β-PbO₂ (P4₂/mnm) (+1.2% biaxial strain in the (100) plane) was studied in vdW-DF3-opt1, where its volume equals 14.4 Å³/atom. When unstrained PbO2 (P42/mnm) is measured, the volume is 13.88 Å³/atom (diffraction). Rb₂MnCl₄Br₂ (I4/mmm) was studied in PBEsol, where its elastic constant C44 equals 9.00 GPa, its largest spin moment on one atom equals 2.826 μB, its Poisson's ratio (Hill average) equals 0.268, its longitudinal speed of sound in a polycrystal equals 2.566 km/s, its transverse speed of sound in a polycrystal equals 1.444 km/s and its elastic Debye temperature equals 158.4 K. CsKAu₂F₈ (cesium potassium gold fluoride) (Imm2) was studied in r2SCAN (remark: without LO-TO splitting), where its top optical phonon equals 595 cm-1. Li₂PtS₂ (lithium platinum sulfide) (Cmc2₁) was studied in SCAN0, where its calculated smallest direct gap equals 3.666 eV.